formula & space group & measured & theory & result \\
\hline
hexagonal sodium antimonide & P6$_{3}$/mmc & a = 5.36, c = 9.5 Å (α, hexagonal) & vdW-DF-cx & a 5.361 angstrom; cell parameter along the c axis 9.535 angstrom \\
Cs2CdGe3Se8 & P212121 & a = 7.705, b = 12.682, c = 17.821 Å (293 K, diffraction, on the paper's own axes) & MS2 & a 7.789 angstrom; lattice constant b 13.288 angstrom; cell parameter along the c axis 17.939 angstrom \\
lanthanum calcium oxyborate (Ca$_{4}$LaO(BO$_{3}$)$_{3}$) & Cm & a = 8.168, b = 16.081, c = 3.63 Å (X-ray diffraction, on the paper's own axes) & r²SCAN+D4 & a 8.125 angstrom; lattice constant b 16.003 angstrom; cell parameter along the c axis 3.620 angstrom; unit cell parameter beta 101.40 ° \\
Nb$_{5}$Ge$_{3}$ & I4/mcm & a = 10.165, c = 5.135 Å (tetragonal, X-ray diffraction) & optB88-vdW & a 10.216 angstrom; cell parameter along the c axis 5.161 angstrom \\
TaCl5 & C2/m & - & MS2 & a 19.387 angstrom; lattice constant b 18.320 angstrom; cell parameter along the c axis 6.193 angstrom; unit cell parameter beta 90.67 ° \\
phenakite-type lithium molybdate & - & a = 14.318, c = 9.576 Å (150 K, diffraction) & HSEsol & a 14.224 angstrom; cell parameter along the c axis 9.481 angstrom \\
ZrSnS$_{3}$ & Pnma & a = 9.188, b = 3.717, c = 13.839 Å (diffraction, on the paper's own axes) & rVV10 & a 9.359 angstrom; lattice constant b 3.783 angstrom; cell parameter along the c axis 13.842 angstrom \\
In$_{2}$BP$_{3}$O$_{12}$ & P6$_{3}$/m & a = 8.17, c = 7.737 Å (293 K, diffraction) & HSE06 & a 8.252 angstrom; cell parameter along the c axis 7.815 angstrom \\